In the lab, BaC4O4 (I4/mcm) shows a volume of 13.94 Å³/atom (diffraction). BaC4O4 in I41/a was studied in DFT-r2SCAN, where its atomic volume equals 13.5 Å³ per atom.